We ran r²SCANh on Sn3SiGe4 (No. 156) and found that its calculated energy gap between occupied and unoccupied states is 0.190 eV.
We ran GGA-PBE on a (110) slab of germanium-IV (hydrogen-terminated film, 10.0 Å thick) and found that its N(E) within ~0.2 eV of EF is 0.024 states/eV per atom.
Experiment gives PbF2 (Fm-3m) a band gap of 5.0 eV (cubic). When PbF2 (Fm-3m) is calculated with HSE06@PBE, the calculated smallest valence-to-conduction band gap at the same k-point is 5.893 eV.
When a neutral vacant Al site in Cu2AlSn (No. 187) (32-atom supercell, referenced to the pure elements) is calculated with LDA (remark: doubtful: it includes the strain energy of another functional's geometry), the ΔEf is 2.14 eV.
We ran r²SCAN+D3(BJ) on a 2D sheet of gallium monosulfide and found that its electron affinity χ is 3.75 eV.
When a (11-20) slab of TiMoN2 (No. 187) (film thickness 5.7 Å) is calculated with GGA-PBEsol, the N(E) within ~0.2 eV of EF is 0.874 states/eV per atom.
When bulk PbSe0.5Te0.5 (alloy, Fm-3m) is measured, the band gap is 0.3 eV (300 K, optical gap). We ran GGA-PBEsol on a (100) slab of Pb2SeTe (No. 12) (film thickness 21.7 Å) and found that its calculated smallest valence-to-conduction band gap at the same k-point is 0.403 eV.
When a (11-20) slab of CdZnTe2 (No. 156) (film thickness 4.4 Å) is calculated with LDA, the electron affinity χ is 3.50 eV.